Benchmark for Ca3Cu3(PO4)4 (P21/c)

Curie temperature: calculated: r2SCAN+U 2.9 K | experiment: 0.8 K (3D ordering of ferrimagnetic chains with net moment)
Volume: calculated: r2SCAN meta-GGA 12.23 Å³/atom; r2SCAN+U 12.26 Å³/atom | experiment: 12.26 Å³/atom (diffraction)